Computed values

TcFe4 (Fmmm), (117) surface; r²SCAN; surface energy σ 2.6 J m-2
high-temperature hexagonal Al2BaO4; HSE06; calculated E_g^dir 5.77 eV; calculated band gap including spin-orbit coupling 5.61 eV [observed: Al2BaO4 (P63): optical gap = 6.5 eV (roughly, at 10 K, by ultraviolet excitation spectroscopy, on a powder)]